First-principles data

Formula  Symmetry  Case  measured  Functional  Remark  Result
orthorhombic AlGaInAs<sub>3</sub>  Imm2  -  -  PET-OMat-S (machine-learned potential)  -  volume 25.5 Å³ per atom
orthorhombic ZrCo<sub>2</sub>Si<sub>6</sub>  Immm  -  -  PW91  -  density of states within about 0.2 eV of the Fermi level 0.231 states/eV per atom
GeSnS<sub>2</sub>Se<sub>2</sub>  -  free-standing 2D crystal, in-plane strain: -1.2%, biaxial  -  hybrid DFT (HSE06)  -  calculated smallest direct gap 1.062 eV
trigonal SnCd<sub>2</sub>Se<sub>2</sub>Te  P3m1  -  -  DFT (PBE)  -  density of states within about 0.2 eV of the Fermi level 0.132 states/eV per atom
hexagonal close-packed lutetium  -  -  volume 29.50 Å³/atom (diffraction)  PET-OMat-S (machine-learned potential)  -  volume 29.5 Å³ per atom
δ-molybdenum mononitride  P6<sub>3</sub>mc  (0001) plane strained biaxially by -2%  -  DFT-LDA  doubtful: the average over energy may be far from the value at the Fermi level itself, and can even change the other way  density of states within about 0.4 eV of the Fermi level 0.427 states/eV per atom
tetragonal zirconium silicate  P4/nbm  +3% [100]/[001] shear strain  -  DFT (r2SCAN)  doubtful  mean electron mass 2.07 electron masses
monoclinic W<sub>4</sub>SSe<sub>6</sub>Te  Cm  (100) plane strained biaxially by -1.5%  -  rev-vdW-DF2  -  hole mass (harmonic mean over directions) 1.155 m_e; energy relative to the unstrained cell 6.745 meV/atom; mean in-plane stress, positive in tension -3.453 GPa
K  Im-3m  -  -  PBE+D3(BJ)  doubtful: the k-mesh, or the interpolation on it, may be too coarse  density of states within about 0.2 eV of the Fermi level 0.734 states/eV per atom; mean Fermi velocity 8.372 10⁵ m/s
PbTe  -  sheet  -  PET-MAD-S 1.6 (machine-learned potential)  -  lowest optical phonon at the zone centre (negative if imaginary) 24.51 cm⁻¹
orthorhombic Pd<sub>2</sub>GeSi  Pmc2<sub>1</sub>  -  -  WC  -  density of states within about 0.2 eV of the Fermi level 0.273 states/eV per atom
monoclinic Al<sub>2</sub>GaIn<sub>5</sub>N<sub>8</sub>  Cm  -3.6% equibiaxial strain in (001), other strain components zero  -  GFN1-xTB (tight binding)  -  energy relative to the unstrained cell 26.04 meV/atom; mean in-plane stress, positive in tension -8.154 GPa
TaSn3Se8  -  sheet  -  r²SCAN+rVV10  doubtful  density of states within about 0.2 eV of the Fermi level 0.234 states/eV per atom
rhombohedral In<sub>2</sub>TeSe  R3m  -  -  vdW-DF-C09  without LO-TO splitting  top optical phonon 214 cm⁻¹
tetragonal BiOCl  P4/nmm  at 2 GPa  BiOCl (P4/nmm) at ambient pressure: smallest direct gap 3.5 eV (298 K, optical absorption)  revPBE+D3(BJ)  -  calculated smallest direct gap 3.031 eV
Pb6GaBi  R-3m  -  -  DFT (PBE)  -  density of states within about 0.2 eV of the Fermi level 0.625 states/eV per atom